Simulation summary

crystal & space group & system & measured & functional & remark & result \\
\hline
Pd3NiGe4 & Pm & - & - & r2SCAN & - & atomic volume 15.5 A^3/atom \\
Rb$_{4}$KNaAs$_{2}$ & P$\bar{6}$m2 & - & - & PET-OMAD-S (machine-learned potential) & - & C$_{44}$ 7.06 GPa; Poisson's ratio (Hill) 0.281; v$_{L}$ (polycrystal) 2.756 km/s; polycrystalline transverse sound velocity 1.521 km/s; Θ$_{D}$ (elastic) 151.0 K \\
LaCdIn$_{2}$Al$_{4}$ & P4/mmm & +3% [110] uniaxial strain & - & mBEEF & - & D(E) averaged from about 0.2 eV below to about 0.2 eV above E$_{F}$ 0.354 states/eV per atom; strain energy E$_{s}$ 2.515 meV/atom; uniaxial stress (+ tensile, − compressive) 1.153 GPa \\
SrPdFeP$_{2}$ & F222 & - & - & r2SCAN & doubtful: it includes the strain energy of another functional's geometry & formation energy per atom -0.79 eV atom⁻¹ \\
ZrIr$_{7}$ & Fm$\bar{3}$m & - & - & GFN1-xTB (tight binding) & - & atomic volume 16.4 A^3/atom \\
TaNbPd$_{6}$ & P$\bar{6}$m2 & biaxially strained by +1% in the (11$\bar{2}$0) plane & - & BEEF-vdW & - & D(E) averaged from about 0.2 eV below to about 0.2 eV above E$_{F}$ 0.524 states/eV per atom \\
TiO & P$\bar{6}$2m & - & - & vdW-DF3-opt1 & doubtful: the average over energy may be far from the value at the Fermi level itself, and can even change the other way & D(E) averaged from about 0.2 eV below to about 0.2 eV above E$_{F}$ 0.157 states/eV per atom \\
Ti$_{2}$Rh & I4/mmm & +3% [001] uniaxial strain, lateral dimensions fixed & - & HSE06 & - & D(E) averaged from about 0.2 eV below to about 0.2 eV above E$_{F}$ 0.348 states/eV per atom; ⟨v$_{F}$⟩ 5.318 10⁵ m/s; strain energy E$_{s}$ 10.91 meV/atom; uniaxial stress (+ tensile, − compressive) 7.385 GPa \\
In$_{7}$Pb$_{5}$ & Pmm2 & - & - & r2SCAN & - & density 8.904 g/cm^3; average nearest-neighbor distance 3.337 angstrom; lattice constant a 3.341 angstrom; unit-cell edge length b 10.48 angstrom; c-axis lattice parameter 9.803 angstrom; mean Pb-site bond distance (CN = 12) 3.466 angstrom \\
BaSn$_{2}$O$_{3}$ & C2/c & - & - & MACE-MPA-0 (machine-learned potential) & - & formation energy per atom -1.94 eV atom⁻¹ \\
Mo$_{2}$Fe$_{3}$Al & P4/mmm & - & - & PBEsol+DMFT & - & maximum dynamically screened moment of a d shell in the paramagnetic state 1.666 μ_B; highest instantaneous on-site magnetic moment of the d electrons 2.223 μ_B \\
CaPbSn2Te4 & Imma & Imma order with 46% unlike pairs & - & r2SCAN & - & atomic volume 33.4 A^3/atom \\
Ca$_{7}$Bi$_{3}$O$_{2}$ & I4/mmm & in the Sr$_{7}$Bi$_{3}$O$_{2}$ lattice & - & PBEsol & - & bulk elastic modulus 18 GPa \\
C$_{6}$N$_{4}$ & P2$_{1}$/c & (010)-plane biaxial strain: +1.6%, cell clamped out of plane & - & PBEsol+D3(BJ) & - & electron band mass 1.61 m0 \\
UAs & Pm-3m & - & UAs (Fm-3m): formation enthalpy = -234.3 kJ/mol (298.15 K, National Bureau of Standards selected thermochemical value) & MACE-MPA-0 (machine-learned potential) & - & formation energy per atom -0.56 eV atom⁻¹ \\
Sc$_{2}$Bi$_{2}$Sb$_{2}$Te$_{9}$ & Cm & external pressure of 4 GPa & - & rev-vdW-DF2 & - & theoretical min. direct gap 0.457 eV \\
Ni$_{7}$Si & P$\bar{6}$m2 & - & - & PBEsol & - & D(E) averaged from about 0.2 eV below to about 0.2 eV above E$_{F}$ 1.522 states/eV per atom; spin polarisation in the vicinity of the Fermi level -57.93 %; largest atomic spin magnetic moment 0.498 μ_B; MAE per atom (> 0 for easy axis) 0.001 meV/atom; magnetocrystalline anisotropy energy per unit volume (positive values favor an easy axis) 0.019 MJ/m³; m$_{L}$ (most magnetic element) 0.025 μ_B \\
SnSTe & Pm & Pm-type order, 63% pairs of dissimilar atoms & - & r2SCAN+rVV10 & - & density 5.457 g/cm^3; average nearest-neighbor distance 2.697 angstrom; lattice constant a 6.693 angstrom; unit-cell edge length b 3.899 angstrom; c-axis lattice parameter 13.16 angstrom; β angle of the conventional unit cell 99.27 deg \\
Mg$_{3}$La$_{3}$Pt$_{2}$Zn & P$\bar{6}$2m & - & - & PBEsol & - & D(E) averaged from about 0.2 eV below to about 0.2 eV above E$_{F}$ 0.640 states/eV per atom \\
Y$_{4}$Hf$_{2}$As$_{5}$P & Cm & +2.4% [010] uniaxial strain & - & PBEsol & - & atomic volume 21.9 A^3/atom \\
MgCdPb$_{2}$O$_{4}$ & Pmm2 & in the MgCdSn$_{2}$O$_{4}$ lattice & - & r2SCAN+D3(BJ) & - & average nearest-neighbor distance 2.063 angstrom; mean Pb-site bond distance (CN = 4) 2.272 angstrom \\
Sn2VSSe5 & P3m1 & - & - & r2SCAN+D3(BJ) & - & atomic volume 23.9 A^3/atom \\
RuNi2Pt2Pd & P4/mmm & -2% biaxial strain in the (001) plane & - & LDA & - & net spin moment 0.18 μB/atom \\
VAsSiO & Pmma & - & - & PET-OMat-S (machine-learned potential) & - & atomic volume 15.0 A^3/atom \\